Relaxed structures from a DFT study of Si on O's site in HfO2 (Pca21)

They can include metastable forms and reference structures, such as a clean host or a free molecule. Learned potentials proposed many of the starting structures, and made any amorphous part.

A periodic cell (Hf32O63Si), relaxed in r2SCAN with forces of up to 0.39 eV/Å left:
96
Lattice="10.4923 0 0 5.2462 -10.0601 0 5.2462 0 -10.1175" pbc="T T T"
Hf 13.268 -6.24 -10.087
Hf 15.907 -3.863 -10.107
O 19.685 -9.889 -8.957
O 14.524 -9.878 -8.875
O 9.206 -4.775 -8.892
O 6.662 -0.237 -8.924
O 11.854 -0.241 -8.876
O 17.165 -5.268 -8.832
O 11.942 -5.147 -8.821
O 14.546 -4.864 -8.834
O 16.481 -7.884 -8.316
O 13.765 -7.242 -8.279
O 5.926 -2.853 -8.3
O 11.172 -2.899 -8.263
O 8.564 -2.154 -8.281
O 13.828 -2.147 -8.334
O 8.812 -7.333 -8.186
Si 10.507 -8.043 -8.02
Hf 18.109 -8.962 -7.585
Hf 15.559 -6.21 -7.571
Hf 7.629 -3.817 -7.586
Hf 13.017 -3.794 -7.558
Hf 10.304 -1.189 -7.596
Hf 5.096 -1.078 -7.616
Hf 12.934 -8.973 -7.542
Hf 10.369 -5.721 -7.472
O 14.344 -9.875 -6.353
O 11.69 -0.178 -6.355
O 9.044 -9.909 -6.339
O 6.441 -5.222 -6.325
O 14.339 -4.846 -6.314
O 9.029 -4.719 -6.251
O 6.549 -0.343 -6.294
O 11.779 -5.12 -6.218
O 7.18 -7.893 -5.781
O 15.056 -7.191 -5.764
O 12.413 -2.813 -5.766
O 4.542 -2.183 -5.809
O 12.51 -7.955 -5.684
O 7.167 -2.89 -5.743
O 9.814 -2.133 -5.732
O 9.823 -7.027 -5.582
Hf 10.685 -8.829 -5.178
Hf 15.911 -8.888 -5.062
Hf 5.424 -3.841 -5.054
Hf 8.035 -1.186 -5.053
Hf 8.045 -6.2 -5.033
Hf 13.304 -6.204 -5.024
Hf 10.675 -3.79 -4.96
Hf 13.314 -1.176 -5.049
O 14.517 -9.871 -3.834
O 9.297 -9.844 -3.836
O 6.66 -5.222 -3.775
O 14.54 -4.839 -3.79
O 6.649 -0.183 -3.805
O 11.901 -0.19 -3.846
O 11.926 -5.207 -3.748
O 9.289 -4.816 -3.743
O 5.951 -7.921 -3.24
O 11.198 -7.881 -3.242
O 8.549 -7.176 -3.195
O 13.836 -7.193 -3.241
O 5.961 -2.858 -3.235
O 11.23 -2.855 -3.206
O 3.346 -2.165 -3.243
O 8.584 -2.194 -3.243
Hf 7.738 -8.911 -2.579
Hf 12.918 -8.873 -2.569
Hf 10.309 -1.178 -2.571
Hf 5.097 -1.144 -2.567
Hf 5.092 -6.209 -2.539
Hf 10.317 -6.213 -2.521
Hf 7.705 -3.879 -2.513
Hf 12.974 -3.859 -2.503
O 14.319 -9.917 -1.353
O 1.293 -0.298 -1.357
O 9.11 -9.865 -1.292
O 3.849 -4.86 -1.274
O 6.467 -0.188 -1.282
O 6.452 -5.241 -1.238
O 11.72 -5.245 -1.241
O 9.073 -4.855 -1.23
O 7.159 -7.921 -0.758
O 4.506 -7.222 -0.78
O 12.422 -7.902 -0.699
O 9.78 -7.205 -0.689
O 1.946 -2.909 -0.674
O 7.162 -2.876 -0.712
O 4.56 -2.17 -0.732
O 9.797 -2.182 -0.737
Hf 5.419 -8.95 -0.246
Hf 10.658 -8.902 -0.017
Hf 13.297 -6.192 -0.029
Hf 5.431 -3.836 -0.015
Hf 2.81 -1.181 -0.026
Hf 8.037 -1.176 -0.038

A periodic cell (Hf32O63Si, charge +4), relaxed in r2SCAN with forces of up to 0.28 eV/Å left:
96
Lattice="10.4923 0 0 5.2462 -10.0601 0 5.2462 0 -10.1175" pbc="T T T"
O 14.552 -9.894 -8.851
O 19.917 -9.702 -8.864
O 9.232 -4.864 -8.855
O 14.5 -4.811 -8.854
O 11.872 -0.223 -8.86
O 6.681 -0.046 -8.904
O 11.875 -5.257 -8.83
O 17.146 -5.281 -8.848
O 5.962 -2.894 -8.352
O 16.33 -7.852 -8.329
O 13.701 -7.196 -8.291
O 11.192 -2.91 -8.297
O 8.556 -2.171 -8.305
O 13.838 -2.066 -8.277
O 8.666 -7.357 -8.137
Si 9.891 -8.486 -7.737
Hf 15.51 -6.139 -7.56
Hf 7.675 -3.874 -7.606
Hf 12.97 -3.812 -7.587
Hf 5.165 -1.296 -7.564
Hf 10.294 -1.242 -7.58
Hf 13.052 -8.943 -7.525
Hf 17.781 -8.887 -7.515
Hf 10.371 -5.906 -7.488
O 9.23 -9.524 -6.526
O 14.342 -9.891 -6.301
O 6.459 -5.209 -6.33
O 11.752 -5.128 -6.284
O 9.101 -4.788 -6.326
O 14.339 -4.797 -6.311
O 6.474 -0.173 -6.333
O 11.672 -0.192 -6.294
O 12.438 -7.865 -5.779
O 15.024 -7.195 -5.777
O 9.853 -7.144 -5.807
O 7.122 -2.835 -5.832
O 12.418 -2.822 -5.778
O 9.787 -2.172 -5.755
O 4.541 -2.085 -5.791
O 7.098 -7.873 -5.728
Hf 15.855 -8.87 -4.957
Hf 10.766 -8.838 -4.96
Hf 8.044 -6.194 -5.045
Hf 13.316 -6.188 -5.019
Hf 5.426 -3.852 -5.039
Hf 10.682 -3.814 -4.985
Hf 8.037 -1.204 -5.039
Hf 13.274 -1.215 -4.99
O 9.302 -9.892 -3.874
O 14.519 -9.901 -3.768
O 6.657 -5.235 -3.801
O 11.916 -5.223 -3.776
O 9.276 -4.85 -3.803
O 14.547 -4.844 -3.779
O 6.684 -0.174 -3.788
O 11.913 -0.185 -3.813
O 8.61 -7.227 -3.308
O 5.977 -2.858 -3.262
O 3.336 -2.184 -3.268
O 8.589 -2.212 -3.258
O 11.236 -7.887 -3.194
O 13.854 -7.216 -3.234
O 11.231 -2.879 -3.22
O 5.945 -7.941 -3.144
Hf 7.761 -8.906 -2.578
Hf 12.974 -8.894 -2.494
Hf 5.093 -6.205 -2.505
Hf 10.325 -6.19 -2.525
Hf 7.709 -3.886 -2.531
Hf 12.979 -3.881 -2.509
Hf 5.105 -1.183 -2.544
Hf 10.313 -1.228 -2.544
O 9.114 -9.879 -1.299
O 14.367 -9.907 -1.266
O 11.747 -5.264 -1.265
O 6.48 -5.226 -1.256
O 3.858 -4.873 -1.259
O 9.11 -4.844 -1.275
O 1.29 -0.286 -1.348
O 6.483 -0.215 -1.276
O 7.183 -7.91 -0.726
O 12.432 -7.931 -0.654
O 4.555 -7.222 -0.658
O 9.776 -7.207 -0.732
O 1.938 -2.899 -0.696
O 7.168 -2.873 -0.701
O 4.546 -2.189 -0.742
O 9.791 -2.176 -0.698
Hf 5.5 -8.98 -0.274
Hf 10.631 -8.917 -0.057
Hf 8.049 -6.209 -0.005
Hf 13.273 -6.202 -0.041
Hf 5.415 -3.87 -0.016
Hf 10.678 -3.891 -0.041
Hf 2.824 -1.192 -0.012
Hf 8.023 -1.218 -0.018
